Simulation summary

Q: What does B3LYP give for the monoclinic copper germanium sulfide(010) surface (5.7 Å thin film)?
A: The calculated minimum direct energy gap is 1.796 eV.
As measured, bulk Cu2GeS3 (Cc) has a band gap of 1.59 eV (exciton photoluminescence).